Calculated properties

formula	space group	system	functional	remark	result	measured
γ-VH2	-	-	r²SCAN	-	electron-phonon coupling strength λ 0.354; average distance an electron travels between collisions at 300 K 5.066 nm	-
rock-salt ScS	Fm-3m	-	r²SCAN	-	electron-phonon coupling strength λ 0.915; average distance an electron travels between collisions at 300 K 2.601 nm	electron–phonon coupling constant 0.61 (rocksalt, ceramic, by McMillan's formula, specific heat with McMillan formula)
cubic Laves phase LuAl2	-	-	r²SCAN	-	electron-phonon coupling strength λ 0.352; average distance an electron travels between collisions at 300 K 7.955 nm	-
C15 LaRh2	-	-	PBEsol	-	electron-phonon coupling strength λ 0.305; average distance an electron travels between collisions at 300 K 6.749 nm	-
fcc Al	-	+0.5% biaxial strain parallel to (110)	PBEsol	doubtful: the k-mesh, or the interpolation on it, may be too coarse	electron-phonon coupling strength λ 0.414; average distance an electron travels between collisions at 300 K 22.62 nm	unstrained Al (Fm-3m): electron–phonon coupling constant 0.38 (by McMillan's formula)
NaCl-type LuS	-	-	PBEsol	doubtful	electron-phonon coupling strength λ 0.723	-
antiperovskite La3InN	Pm-3m	-	PBEsol	-	electron-phonon coupling strength λ 0.367; average distance an electron travels between collisions at 300 K 6.162 nm	-
cubic NaPd	Fd-3m	-	r²SCAN	doubtful	electron-phonon coupling strength λ 0.199; average distance an electron travels between collisions at 300 K 14.13 nm	-
B2 CuPd	-	-	PBEsol	-	electron-phonon coupling strength λ 0.114; average distance an electron travels between collisions at 300 K 27.58 nm	-
CsCl-type AuLu	-	-	PBEsol	-	electron-phonon coupling strength λ 0.450; average distance an electron travels between collisions at 300 K 6.295 nm	-
CrB-type VB	Cmcm	-	PBEsol	-	electron-phonon coupling strength λ 0.185; average distance an electron travels between collisions at 300 K 15.41 nm	-
B2 TiRu	Pm-3m	at 4.5 GPa	r²SCAN	-	electron-phonon coupling strength λ 0.129; average distance an electron travels between collisions at 300 K 38.08 nm	-